TiSe2 (P-3m1): theory against experiment

### Band gap
| source | value | notes |
|---|---|---|
| PBE | 0.00 eV | calculated |
| experiment | 0.07 eV | - |
| experiment | 0.07 eV | 1T, normal state (1x1x1), 300 K, earlier equilibrium experiments |

### Density
| source | value | notes |
|---|---|---|
| PBE | 4.68 g/cm³ | calculated |
| experiment | 5.26 g/cm³ | hexagonal |

### Volume
| source | value | notes |
|---|---|---|
| PBE | 24.35 Å³/atom | calculated |
| experiment | 21.80 Å³/atom | diffraction |
| experiment | 21.60 Å³/atom | diffraction |

### Cohesive energy
| source | value | notes |
|---|---|---|
| PBE | 4.63 eV/atom | calculated |
| experiment | 4.49 eV per atom | heats of formation |